Computed values

According to PBEsol+DMFT, HfZr3Co4Pt4In4 (P-43m) has a largest persistent d-electron local moment in the paramagnet of 1.496 Bohr magnetons and a highest instantaneous on-site magnetic moment of the d electrons of 1.775 Bohr magnetons. According to DFT-r2SCAN, Sn4AlC2Se (P-6m2, No. 187) has an E_form of 0.7 eV per atom. According to optPBE-vdW, Zr4GaSi (I422, No. 97) (6 GPa) has a calculated band-gap energy of 0.0 eV. According to MACE-MPA-0+D3(BJ) (machine-learned potential), Bi2LaGaO6 (R3, No. 146) has a compression modulus of 95 GPa. According to DFT-r2SCAN, Nb7Sn (I4/mmm, No. 139) ((110) in-plane biaxial strain of -1.2%) has a unit cell dimension a of 4.699 Å, a c-axis lattice parameter of 13.27 Å, a crystallographic density Dx of 8.720 g/cm3, a mean NN distance of 2.842 Å, a minimum first-shell distance around Nb of 2.814 Å and a first-shell Nb bond distance (max.) of 3.494 Å. At the DFT-PBEsol level, AgTaF6 (P42/mcm, No. 132) shows a unit cell dimension a of 5.011 Å, a c-axis lattice parameter of 9.419 Å, a crystallographic density Dx of 5.656 g/cm3 and a mean NN distance of 1.972 Å. In the lab, it shows a = 4.995 Å (single crystal, single-crystal X-ray diffraction). At the SevenNet-0+D3(BJ) (machine-learned potential) level, ScSeF (C2/m) (on the lattice of InSeF) shows an isotropic shear modulus μ (Hill approximation) of 14.12 GPa, a Young's modulus (Voigt–Reuss–Hill average) of 36.73 GPa and a Poisson's ratio from the Hill-averaged bulk and shear moduli of 0.301. According to PET-OMAD-S (machine-learned potential), La4PdO8 (Cmmm, No. 65) (remark: without LO-TO splitting) has a top zone-centre optical mode of 644 cm^-1. According to DFT-HSE06, orthorhombic perovskite SrZrO3 (Pnma, No. 62) (+3% biaxial (100) strain at constant perpendicular cell length) has a mean NN distance of 2.224 Å, a minimum first-shell distance around Sr of 2.626 Å and a first-shell Sr bond distance (max.) of 2.958 Å. According to MACE-MPA-0 (machine-learned potential), CoAl2 (Fm-3m, No. 225) has a lowest ω_opt(Γ) (< 0 if imaginary) of 225.2 cm^-1. According to DFT-PBEsol, Ni3Au4 (I4/mmm, No. 139) (+2.4% strain along [100], no Poisson relaxation) has a DOS near EF (about ±0.2 eV) of 0.983 states/eV per atom, a spin polarization near EF of -39.05 %, a largest on-site spin moment of 0.491 Bohr magnetons, a strain energy per atom of 4.795 meV atom⁻¹ and an applied uniaxial stress (σ > 0 for tension) of 4.610 GPa. According to DFT-r2SCAN, MnCo7 (Fm-3m, No. 225) (9 GPa) (remark: doubtful) has a V/N of 11 A^3/atom.